* orthorhombic TiCo₆Si₅ (space group Cmmm), external pressure of 3 GPa: r²SCAN (remark: doubtful) cell volume per atom 10.8 Å³/atom
* tetragonal Mg₄Pd₃In (space group P4/mmm), ε_[001] = +2.4%, uniaxial: HSE06 average DOS within approximately ±0.2 eV of the Fermi level 0.274 states/eV per atom
* tetragonal SrAu₄In₂ (space group I4/mmm): HSE06 computed band gap Eg 0.00 eV
* orthorhombic indium sesquioxide (space group Cmc2₁), +1.5% (001) biaxial strain: r²SCAN+rVV10 cell volume per atom 19.0 Å³/atom; vs experiment: unstrained In2O3 (R-3c): volume 12.61 Å³/atom (diffraction)
* tetragonal V₂Cr₃ (space group I4/mmm): LAK (remark: doubtful: it includes the strain energy of another functional's geometry) ΔEf 0.28 eV atom⁻¹
* CaCd2S3 (space group C2/m): WC ΔEf -1.19 eV atom⁻¹
* orthorhombic Sc₂Se₂Te (space group Immm): HSE06 cell volume per atom 27.0 Å³/atom
* tetragonal Hf₃Pt₄ (space group I4/mmm), at the lattice parameters of Ta₃Pt₄: r²SCAN computed band gap Eg 0.00 eV
* perovskite cadmium titanium oxide (space group Pnma): r²SCAN computed Eg^dir 2.617 eV; vs experiment: band gap 2.8 eV (powder, diffuse reflectance)
* rhombohedral NiFe₂TiO₆ (space group R3): r²SCAN maximum local spin moment 4.029 μ_B
* monoclinic Sn₂HfH₈ (space group C2/m): vdW-DF2 (remark: doubtful: it includes the strain energy of another functional's geometry) ΔEf 0.17 eV atom⁻¹
* MnPd5Si (space group P4/mmm), +3.6% biaxial strain in the (001) plane: GGA-PBEsol average DOS within approximately ±0.2 eV of the Fermi level 0.337 states/eV per atom, spin polarization around the Fermi energy 16.48 %, maximum local spin moment 3.858 μ_B, magneto-crystalline anisotropy energy per atom (positive values indicate an easy axis) -0.032 meV per atom, uniaxial magnetocrystalline anisotropy constant Ku (positive for easy axis) -0.338 MJ/m³, orbital magnetic moment of the most magnetic element 0.013 μ_B
* tetragonal La₂Lu₂SiGeO (space group I4mm): BEEF-vdW average DOS within approximately ±0.4 eV of the Fermi level 0.755 states/eV per atom
* tetragonal FeNb₂Ga₂ (space group P4/mbm): GGA-PBEsol net spin moment 0.39 Bohr magnetons per atom
* TiSnTaS6 (space group R3), +1.6% biaxial strain in the (0001) plane: r²SCAN+D3(BJ) average DOS within approximately ±0.2 eV of the Fermi level 0.204 states/eV per atom, energy relative to the unstrained structure 5.277 meV per atom, ⟨σ∥⟩ (tension positive) 2.453 GPa
* tetragonal Cu₇Fe (space group I4/mmm): optB88-vdW average DOS within approximately ±0.4 eV of the Fermi level 0.671 states/eV per atom, maximum local spin moment 2.498 μ_B
* orthorhombic Ru₆Cd₅P (space group Immm): GGA-PBEsol (remark: without LO-TO splitting) ω_max(Γ) 397 cm⁻¹
* hexagonal calcium selenide (space group P6₃/mmc): PET-OMat-S (machine-learned potential) GH 29.59 GPa, VRH-averaged elastic modulus E 73.10 GPa, C11 80.22 GPa, C12 30.44 GPa, C13 21.14 GPa, C33 110.0 GPa
* tetragonal NbIr₂Co (space group P4/mmm): HSE06 cell volume per atom 13.7 Å³/atom
* full-Heusler Co₂FeSi, under +3.6% shear between [001] and [110]: PBEsol+SOC computed band gap Eg 0.00 eV
* Zr3VO (space group Cmcm), no spin: HSE06 computed band gap Eg 0.00 eV
* tetragonal V₂FeNi₃ (space group P4/mmm): GGA-PBEsol net spin moment 0.51 Bohr magnetons per atom
* tetragonal HfCo₂Ni₂Al₃ (space group P4̄m2): GGA-PBEsol ΔEf -0.58 eV atom⁻¹
* monoclinic C₂H₄N₂O₂ (space group P2₁/c), external pressure of 1.5 GPa: r²SCAN+D3(BJ) cell volume per atom 8.1 Å³/atom; vs experiment: C2H4N2O2 (P21/c) at ambient pressure: volume 9.30 Å³/atom (diffraction)